DFT results

crystal & symmetry & lab value & method & result \\
\hline
L12 YPt$_3$ & Pm$\bar{3}$m, No. 221 & - & DFT (r2SCAN) & total e–ph coupling constant 0.28; partial λ of the lowest three phonon branches relative to λ$_{tot}$ 45 %; superconducting transition temperature 0.00 K; anisotropic superconducting transition temperature 0.00 K; renormalized Sommerfeld coefficient γ$_0$(1 + λ$_{ep}$) 8.7 mJ/(K² mol of formula units); D(E$_F$) including both spins 0.72 per eV per atom \\
Ti1 W3 & Fm$\bar{3}$m, No. 225 & - & PBEsol + spin-orbit coupling & total e–ph coupling constant 0.34; partial λ of the lowest three phonon branches relative to λ$_{tot}$ 31 %; superconducting transition temperature 0.00 K; anisotropic superconducting transition temperature 0.00 K; renormalized Sommerfeld coefficient γ$_0$(1 + λ$_{ep}$) 10 mJ/(K² mol of formula units); D(E$_F$) including both spins 0.82 per eV per atom \\
CaCu5-type NdPt$_5$ & - & - & DFT (r2SCAN) & total e–ph coupling constant 0.51; partial λ of the lowest three phonon branches relative to λ$_{tot}$ 35 %; critical temperature for superconductivity with the 4f electrons treated as nonmagnetic 0.70 K; SC transition temperature including gap anisotropy in the absence of 4f moments 0.88 K; T$_c$ (McMillan, no 4f moments) 0.80 K; superconducting T$_c$^AD with 4f magnetism ignored 0.82 K \\
Hf2Ni & I4/mcm & superconducting temperature 0.87 K (C16) & PBEsol + spin-orbit coupling & total e–ph coupling constant 0.44; partial λ of the lowest three phonon branches relative to λ$_{tot}$ 40 %; superconducting transition temperature 0.33 K; anisotropic superconducting transition temperature 0.27 K; McMillan superconducting critical temperature 0.40 K; Allen-Dynes superconducting critical temperature 0.41 K \\
Sc1 Te2 & Immm, No. 71 & - & PBEsol + spin-orbit coupling & total e–ph coupling constant 0.41; partial λ of the lowest three phonon branches relative to λ$_{tot}$ 24 %; superconducting transition temperature 0.26 K; anisotropic superconducting transition temperature 0.29 K; McMillan superconducting critical temperature 0.31 K; Allen-Dynes superconducting critical temperature 0.32 K \\
Co3 Ga4 Mn1 & P4/mmm, No. 123 & - & DFT (PBEsol) & electron-phonon coupling strength in the minority spin channel 0.16; transport e-ph coupling strength of minority-spin electrons 0.17 \\
C1 Zn3 Zr3 & Fd$\bar{3}$m, No. 227 & - & DFT (r2SCAN) & total e–ph coupling constant 0.66; partial λ of the lowest three phonon branches relative to λ$_{tot}$ 7 %; superconducting transition temperature 4.5 K; anisotropic superconducting transition temperature 4.8 K; McMillan superconducting critical temperature 4.9 K; Allen-Dynes superconducting critical temperature 5.1 K \\
Hf2GaC & P63/mmc & - & PBEsol + spin-orbit coupling & total e–ph coupling constant 0.25; partial λ of the lowest three phonon branches relative to λ$_{tot}$ 33 %; superconducting transition temperature 0.00 K; anisotropic superconducting transition temperature 0.00 K; renormalized Sommerfeld coefficient γ$_0$(1 + λ$_{ep}$) 3.2 mJ/(K² mol of formula units); D(E$_F$) including both spins 0.27 per eV per atom \\
kagome iron monostannide & P6/mmm, No. 191 & - & DFT (PBEsol) & electron-phonon coupling strength in the minority spin channel 0.51; transport e-ph coupling strength of minority-spin electrons 0.49 \\
In1 Mg1 Tm1 & P$\bar{6}$2m, No. 189 & - & DFT (r2SCAN) & total e–ph coupling constant 0.09; partial λ of the lowest three phonon branches relative to λ$_{tot}$ 23 %; critical temperature for superconductivity with the 4f electrons treated as nonmagnetic 0.00 K; SC transition temperature including gap anisotropy in the absence of 4f moments 0.00 K; renormalized Sommerfeld coefficient γ$_0$(1 + λ$_{ep}$) 0.99 mJ/(K² mol of formula units); D(E$_F$) including both spins 0.13 per eV per atom \\
In1 Pt5 Si1 & P4/mmm, No. 123 & - & DFT (r2SCAN) & total e–ph coupling constant 0.30; partial λ of the lowest three phonon branches relative to λ$_{tot}$ 33 %; superconducting transition temperature 0.00 K; anisotropic superconducting transition temperature 0.00 K; renormalized Sommerfeld coefficient γ$_0$(1 + λ$_{ep}$) 9.5 mJ/(K² mol of formula units); D(E$_F$) including both spins 0.44 per eV per atom \\
Ca2 Ge2 Sn1 & P4/mbm, No. 127 & - & DFT (r2SCAN) & total e–ph coupling constant 0.56; partial λ of the lowest three phonon branches relative to λ$_{tot}$ 19 %; superconducting transition temperature 1.5 K; anisotropic superconducting transition temperature 1.6 K; McMillan superconducting critical temperature 1.7 K; Allen-Dynes superconducting critical temperature 1.7 K \\
As1 La1 N1 Ni2 & Cmcm, No. 63 & - & DFT (r2SCAN) & total e–ph coupling constant 0.33; partial λ of the lowest three phonon branches relative to λ$_{tot}$ 12 %; superconducting transition temperature 0.00 K; anisotropic superconducting transition temperature 0.00 K; renormalized Sommerfeld coefficient γ$_0$(1 + λ$_{ep}$) 11 mJ/(K² mol of formula units); D(E$_F$) including both spins 0.72 per eV per atom \\
CaSb$_2$ (calcium diantimonide) & P2$_1$/m, No. 11 & electron–phonon coupling constant 0.458 (monoclinic, single crystal, by McMillan's formula, specific heat and Tc), superconducting temperature 1.52 K (by heat capacity, on a single crystal) & PBEsol + spin-orbit coupling & total e–ph coupling constant 0.45; partial λ of the lowest three phonon branches relative to λ$_{tot}$ 27 %; superconducting transition temperature 0.35 K; anisotropic superconducting transition temperature 0.97 K; McMillan superconducting critical temperature 0.41 K; Allen-Dynes superconducting critical temperature 0.41 K \\
ScIr3B & Pm-3m & - & DFT (r2SCAN) & total e–ph coupling constant 0.38; partial λ of the lowest three phonon branches relative to λ$_{tot}$ 43 %; superconducting transition temperature 0.17 K; anisotropic superconducting transition temperature 0.22 K; McMillan superconducting critical temperature 0.17 K; Allen-Dynes superconducting critical temperature 0.17 K \\
Ga7 Pd3 & Im$\bar{3}$m, No. 229 & - & DFT (r2SCAN) & total e–ph coupling constant 0.39; partial λ of the lowest three phonon branches relative to λ$_{tot}$ 15 %; superconducting transition temperature 0.15 K; anisotropic superconducting transition temperature 0.17 K; McMillan superconducting critical temperature 0.18 K; Allen-Dynes superconducting critical temperature 0.18 K \\